First-principles data

compound & symmetry & system & method & result & measured \\
\hline
RbNaZn$_2$P$_2$ (rubidium sodium zinc phosphide) & Pmma & - & r2SCAN & electronic permittivity 7.33 & - \\
AgSeF5 & Fmm2 & - & rev-vdW-DF2 & energy of formation -1.46 eV/atom & - \\
Na3PO4 & P-43n & no spin & r2SCAN & density 2.66 g/cm³; cohesive energy 4.57 eV/atom & Na3PO4 (P-421c): cohesive energy 3550.7 kJ/mol (298 K) \\
K$_3$AgTe$_2$ (potassium silver telluride) & Ibam & - & r2SCAN+rVV10 & volume 41.8 Å³/atom & - \\
LaTcPO & P4/nmm & - & r2SCAN & energy of formation -2.12 eV/atom & - \\
Sr$_2$ScTaO$_6$ (strontium scandium tantalum oxide) & C2/m & - & r2SCAN & static permittivity 34.3 & - \\
intermetallic RbPtBi & Pnma & - & a learned potential, on a structure that the potential relaxed and DFT didn't & volume by a learned potential, on a structure that it relaxed and DFT didn't 26.76 Å³ per atom; formation energy by a learned potential, on a structure that it relaxed and DFT didn't -0.174 eV per atom; energy above rivals by a learned potential, on a structure that it relaxed and DFT didn't 120 meV per atom & - \\
AcPtSi$_3$ (actinium platinum silicide) & I4mm & - & PBEsol & volume 18.8 Å³/atom & - \\
TlCl & Pm-3m & - & r2SCAN & volume 28.3 Å³/atom & volume 29.68 Å³/atom (diffraction) \\
GeAs$_2$S & Pmmn & - & r2SCAN+D4 & volume 22.8 Å³/atom & - \\
SnAs$_2$Se$_4$ & R-3m & - & r2SCAN, of the electrons alone, at long wavelengths & birefringence 1.492; refractive index 5.660 & - \\
intermetallic Yb$_2$Sn & P6$_3$/mmc & - & r2SCAN & energy of formation -0.73 eV/atom & - \\